{"formula": "ZnNi3O4", "sg": "R-3m", "xc": "PBEsol+U", "magnetization M [μB per atom]": 0.00}
{"formula": "VReSe4", "sg": "P-6m2", "case": "using the MoReSe4 cell parameters", "xc": "PBE+D3(BJ)", "magnetization M [μB per atom]": 0.15}
{"formula": "MnO", "sg": "R-3m", "case": "-1% biaxial strain in the (0001) plane", "xc": "PBE", "magnetization M [μB per atom]": 0.00}
{"formula": "Ba2CuCl4I2", "sg": "I4/mmm", "xc": "PBEsol", "magnetization M [μB per atom]": 0.01}
{"formula": "Cr2Si", "sg": "P-3m1", "xc": "PBEsol", "remark": "doubtful", "magnetization M [μB per atom]": 0.58}
{"formula": "V2SSe2", "sg": "P-3m1", "case": "at 4 GPa", "xc": "LDA (VWN)", "magnetization M [μB per atom]": 0.00}
{"formula": "CoNi2Cu", "sg": "I-4m2", "xc": "MS2", "magnetization M [μB per atom]": 0.72}
{"formula": "MoFeNi2", "sg": "Pmmm", "case": "+2% biaxial strain parallel to (001)", "xc": "PBEsol", "magnetization M [μB per atom]": 0.00}
{"formula": "PdFe2", "sg": "Fmmm", "case": "on the lattice of MnFe2", "xc": "AM05", "magnetization M [μB per atom]": 1.57}
{"formula": "CaMnGe2O6", "sg": "C2/c", "xc": "PBE+U", "magnetization M [μB per atom]": 0.00}
{"formula": "Sr5V3Fe2O15", "sg": "P-3m1", "xc": "PBE+U", "magnetization M [μB per atom]": 0.36}
{"formula": "AgCuMn2Sb2", "sg": "P-4m2", "xc": "PBEsol", "magnetization M [μB per atom]": 0.00}
{"formula": "AgMn6VO12", "sg": "R-3", "xc": "r2SCAN", "magnetization M [μB per atom]": 1.20}
{"formula": "cubic perovskite BaFeO3", "xc": "HSE06", "magnetization M [μB per atom]": 0.80, "experimental value": "saturation moment per atom = 0.7 μB (cubic perovskite, powder, in a saturating field, magnetisation)"}
{"formula": "KCoInF6", "sg": "Imma", "xc": "r2SCAN", "magnetization M [μB per atom]": 0.33}
{"formula": "Mo2ReS5Se", "sg": "P3m1", "case": "+5.4% shear strain between [1-100] and [0001]", "xc": "PBE+D3(BJ)", "magnetization M [μB per atom]": 0.06}